First-principles data

With hybrid DFT (HSE06), we obtain for Ta2Co7 (C2/m) (remark: doubtful) a volume of 12.9 Å³ per atom.

As measured, unstrained AlMnGe (P4/nmm) has a volume of 15.15 Å³/atom (diffraction). With hybrid DFT (HSE06), we obtain for C38-type AlMnGe (-1% axial strain in the [100] direction) (remark: doubtful) a volume of 16.4 Å³ per atom.

Calculations on ordered GeS₀.₅Se₀.₅ (Pmn2₁) (+0.8% isotropic strain within the (010) plane) with r²SCAN+rVV10 yield a volume of 22.6 Å³ per atom.

Calculations on GaB3P2Sb2 (Amm2) with DFT (PBEsol) yield a volume of 16.5 Å³ per atom.

With BEEF-vdW, we obtain for NpSi3 (P4/mmm) a volume of 16.3 Å³ per atom.

Calculations on HfCdF₆ (R3̄) with DFT (r2SCAN) (remark: doubtful: it relaxed to a cell whose proportions differ from the given one's by over 8%) yield a volume of 15.9 Å³ per atom.

Calculations on ReV (P2₁/m) with PET-OMat-S (machine-learned potential) yield a volume of 14.2 Å³ per atom.

Calculations on Zr₂TiS₅Se (Cm) (-2.25% isotropic strain within the (001) plane) with r²SCAN+D3(BJ) yield a volume of 21.3 Å³ per atom.

Calculations on MgZnS2 (Pmc21) with DFT (PBEsol) yield a volume of 20.9 Å³ per atom.

In experiments on Ni (Fm-3m), the volume is 10.94 Å³/atom (diffraction). With hybrid DFT (HSE06), we obtain for Ni (R3̄m) a volume of 11.3 Å³ per atom.

Experiment gives Pt3V (Pm-3m) a volume of 14.49 Å³/atom (diffraction). With r²SCAN+rVV10, we obtain for Pt₃V (P6₃/mmc) (spin-unpolarized) a volume of 14.5 Å³ per atom.

Calculations on AgSn2Se3 (Immm) (+2% biaxial strain in the (001) plane) with DFT (PBEsol) yield a volume of 24.0 Å³ per atom.

Measurements on unstrained CuAu (P4/mmm) find a volume of 14.39 Å³/atom (diffraction). Calculations on L10 CuAu (+1.6% axial strain in the [110] direction) with vdW-DF3-opt2 yield a volume of 14.5 Å³ per atom.

In experiments on Bi (R-3m), the volume is 34.99 Å³/atom (4 K, diffraction). Calculations on simple cubic Bi with DFT (r2SCAN) yield a volume of 34.5 Å³ per atom.

Calculations on ordered NaBr₀.₅I₀.₅ (R3̄m) with MS0 yield a volume of 29.6 Å³ per atom.

Calculations on C₁₆H₂₄Br₄CuN₂ (C2) with r²SCAN+D3(BJ) yield a volume of 11.1 Å³ per atom.

Experimentally, C3S8 (P-1) at ambient pressure has a volume of 20.98 Å³/atom (diffraction). With rVV10, we obtain for C3S8 (P-1) (at 1.5 GPa) a volume of 19.0 Å³ per atom.

Measurements on Ti (P63/mmc) find a volume of 17.64 Å³/atom (diffraction). With rev-vdW-DF2, we obtain for Ti (Pm3̄n) a volume of 17.0 Å³ per atom.

Calculations on ReTaGe (P6̄2m) with DFT (PBEsol) yield a volume of 15.2 Å³ per atom.

As measured, Ge (Fd-3m) has a volume of 22.63 Å³/atom (298 K, diffraction). Calculations on Ge (P63/mmc) with DFT (r2SCAN) yield a volume of 18.9 Å³ per atom.

Calculations on K4NiPdS4 (C2/m) (-2.4% biaxial strain in the (001) plane) with hybrid DFT (HSE06) yield a volume of 22.9 Å³ per atom.

With DFT (r2SCAN), we obtain for AlNi₂Mg (P6₃/mmc) a volume of 13.8 Å³ per atom.

With hybrid DFT (HSE06), we obtain for ordered IrIn₀.₂Al₀.₈ (P4/mmm) a volume of 14.0 Å³ per atom.

Calculations on PdScLiGe (P4/nmm) with DFT (r2SCAN) yield a volume of 16.7 Å³ per atom.